At the r2SCAN level, a C atom occupying a N lattice site in tetragonal B5N4P in I-4 (on 1 of 16 sublattice sites) shows a substitution energy of 3.15 eV. At the mBEEF level, tetragonal FeTa5 in P4/mmm shows a magnetization M of 0.09 Bohr magnetons per atom. According to r2SCAN, tetragonal Ga4ZnLiCo6 in I4/mmm has a formation energy per atom of -0.05 eV/atom. According to PBEsol+SOC, the tetragonal Cr2YbSi2(1 0 0) surface in I4/mmm (7.4 Å thick film) (remark: doubtful; 4f moments left out) has a magnetization M of 0.27 Bohr magnetons per atom. At the HSE06 level, tetragonal ZnCdMg2Se4 in I-42m shows an average volume per atom of 26.1 Å³/atom. According to PBEsol, BaGa3 in P63/mmc has a formation energy per atom of -0.41 eV/atom. According to r2SCAN, orthorhombic Zn6Mg2Cs2As5P in Fmm2 has a directionally averaged hole effective mass (harmonic mean) of 0.337 mₑ and an energy of mixing ΔE_mix (reference states: CsMgZn3As3 and CsMgZn3P3, both in space group Pmm2) of -0.793 meV atom⁻¹. According to HSE06, triclinic Mo2Zr2C3 in P-1 has a N(E) within ~0.4 eV of EF of 0.362 states/eV per atom. At the LDA level, a sheet of Ge8S3Se3Te2 in Cm (1 layer) (remark: doubtful: it includes the strain energy of another functional's geometry) shows a formation energy per atom of -0.13 eV/atom. According to SevenNet-l3i5 (machine-learned potential), a neutral Ge interstitial in orthorhombic FeAg2GeSe4 in Pmn2_1 (32-atom supercell, referenced to the pure elements) has an E_form of 0.85 eV. At the LDA level, neutral Co on the Ti site (next to 10 Al and 2 Co) in monoclinic Al8CoTi3 in P2/m (calculated in a cell of 24 atoms) shows a N(E) within ~0.4 eV of EF of 0.545 states/eV per atom. According to HSE06, a Cu atom occupying an Ag lattice site in monoclinic SnHgAg2Se2Te2 in C2 (on 1 of 8 sublattice sites) has a substitution energy of -0.10 eV. At the BEEF-vdW level, the hexagonal Sn3Ni2RhSc3(10-10) surface in P-62m (18.8 Å thick film) (remark: doubtful: it includes the strain energy of another functional's geometry) shows a surface formation energy of 1.43 J m⁻². At the r²SCAN+SOC level, the (010) surface of CsNa2F3 in Immm (4.6 Å film) shows a surface formation energy of 0.32 J m⁻². At the HSE06+D3(BJ) level, orthorhombic SnZrSe4 in Cmc2_1 shows a calculated lowest direct bandgap of 1.092 eV and a directionally averaged hole effective mass (harmonic mean) of 0.428 mₑ. According to r²SCAN+D3(BJ), PdGeS4 in P2/m has a calculated electronic band gap of 0.49 eV. Experimentally, WS2 (layered van der Waals crystal, P63/mmc) has a band gap of 1.4 eV (300 K, ionic liquid-gated ambipolar transistor transfer curves). According to r²SCAN0, a Ru atom occupying a W lattice site in 2H-WS2 in P6_3/mmc (on 1 of 8 sublattice sites) (remark: doubtful) has a calculated maximum bandgap in the neighbourhood of the Fermi energy of 0.744 eV and a calculated HOMO-LUMO energy gap ΔEHL of 0.744 eV. At the HSE06 level, monoclinic NiCo2Fe6Mn6 in Cm shows a calculated electronic band gap of 0.00 eV. According to r2SCAN, InGa3N2As2 in R3m has an elastic constant C44 of 37.44 GPa, a ν_VRH of 0.290, a Vickers hardness predicted by an empirical model of 6.704 GPa, a polycrystalline longitudinal elastic wave velocity vl of 5.068 km/s, an aggregate shear-wave velocity VS of 2.758 km/s and a θD from the mean sound velocity of 350.5 K. According to MS1, the tetragonal CsBr2(1 1 0) surface in I4/mmm (10.3 Å thick film) (remark: doubtful: it includes the strain energy of another functional's geometry) has a surface formation energy of 0.07 J m⁻². According to HSE06, Mn3BeSe4 in P-43m (remark: not the ground state) has a formation energy per atom of -0.97 eV/atom. At the r2SCAN level, P substituting for Te (next to 1 Cd and 3 Zn) in CdZnSeTe in Pm (1 in 8) shows a substitution energy of 1.54 eV. According to optB88-vdW, a 2D sheet of rhombohedral MoWTa2O11 in R3m (1L) (remark: doubtful) has a directionally averaged hole effective mass (harmonic mean) of 2.139 mₑ. In experiments on Fe2P2O7 (P21/c), the volume is 10.37 Å³/atom (296 K, diffraction). At the PBEsol level, monoclinic Fe2P2O7 in C2/m shows an average volume per atom of 10.9 Å³/atom. According to HSE06, the orthorhombic WTa11(0 1 0) surface in Cmmm (6.9 Å thick film) (remark: doubtful: it includes the strain energy of another functional's geometry) has a surface formation energy of 2.68 J m⁻². According to PBEsol, the hexagonal SnRuMg2(0001) surface in P6_3/mmc (8.6 Å thick film) has a surface formation energy of 0.96 J m⁻². At the HSE06 level, the monoclinic InBNP(0 1 0) surface in Cm (4.5 Å thick film) shows a calculated electronic band gap of 1.11 eV. According to HISS, rhombohedral TaCr3Cu2S8 in R-3m (remark: not the ground state) has a largest atomic spin magnetic moment of 2.995 μB. At the r2SCAN level, an Al atom occupying a B lattice site in cubic YB6 in Pm-3m (on 1 of 24 sublattice sites) shows a doped-site bond distance d_avg, averaged over the 5 nearest neighbours of 2.011 Å and a relative change in volume per atom of 6.806 %. At the LDA level, the monoclinic CdK2Cl4(1 0 0) surface in C2/m (22.9 Å thick film) (remark: doubtful: it includes the strain energy of another functional's geometry) shows a surface formation energy of 0.20 J m⁻². At the r2SCAN level, HfIrCoAl in F-43m (remark: doubtful: it includes the strain energy of another functional's geometry) shows a formation energy per atom of -0.90 eV/atom. At the r²SCAN+D3(BJ)-ATM level, a neutral Zn-site vacancy (next to 2 Pt and 1 Zn) in orthorhombic Zn3PtY2 in Pmm2 (24-atom supercell, referenced to the pure elements) shows an E_form of 1.35 eV.